Calculated properties

formula; symmetry; experiment; theory; remark; result
germanium; -; a = 5.657 Å (single crystal, p-type, net acceptors 3e16 cm-3); r2SCAN; -; lattice constant a 5.673 Å
bismuth zinc oxyborate; Pba2; a = 10.823, b = 11.016, c = 4.884 Å (293 K, diffraction, on the paper's own axes); HSEsol; -; "lattice constant a 10.737 Å; lattice constant b 10.930 Å; lattice constant c 4.857 Å"
zinc phosphorus trisulfide; C2/m; a = 5.98, b = 10.347, c = 6.806 Å (295 K, powder XRD, on the paper's own axes); r2SCAN-L; -; "lattice constant a 5.973 Å; lattice constant b 10.351 Å; lattice constant c 6.949 Å; cell angle β 106.50 degrees"
Cs3Cu2I5; Pnma; a = 10.147, b = 11.675, c = 14.386 Å (diffraction, on the paper's own axes); HSEsol; -; "lattice constant a 10.091 Å; lattice constant b 11.551 Å; lattice constant c 14.290 Å"
Heusler Co2FeGe; Fm-3m; a = 5.738 Å (298 K); LDA; -; lattice constant a 5.579 Å
CsH2PO4; P21/m; a = 7.912, b = 6.383, c = 4.882 Å (295 K, on the paper's own axes); r2SCAN; -; "lattice constant a 4.914 Å; lattice constant b 6.282 Å; lattice constant c 7.935 Å; cell angle β 108.64 degrees"
InKO6Te2; Pnma; a = 13.304, b = 5.834, c = 8.251 Å (298 K, diffraction, on the paper's own axes); optB86b-vdW; -; "lattice constant a 13.223 Å; lattice constant b 5.905 Å; lattice constant c 8.142 Å"
L12 scandium trialuminide; Pm-3m; a = 4.1 Å (Cu3Au type); BLYP; -; lattice constant a 4.151 Å
Co3Al2Si3O12; Ia-3d; a = 11.46 Å (diffraction); revPBE; -; lattice constant a 11.642 Å
titanite-type CaO5Si2; -; a = 6.342 Å (single crystal, single-crystal X-ray diffraction at room pressure, on the paper's own axes); r2SCAN+D3; -; "lattice constant a 6.323 Å; lattice constant b 8.372 Å; lattice constant c 6.537 Å; cell angle β 113.18 degrees"
KS4SiYb; P2_1; a = 6.316, b = 6.557, c = 8.571 Å (single crystal, 298 K, single-crystal X-ray diffraction, on the paper's own axes); vdW-DF3-opt2; -; "lattice constant a 6.388 Å; lattice constant b 6.456 Å; lattice constant c 8.462 Å; cell angle β 108.03 degrees"
iseite (Mn2Mo3O8); -; a = 5.797 Å (Zn2Mo3O8 type, hexagonal); PBE+U; it relaxed far from the starting structure; "lattice constant a 6.287 Å; lattice constant c 9.822 Å"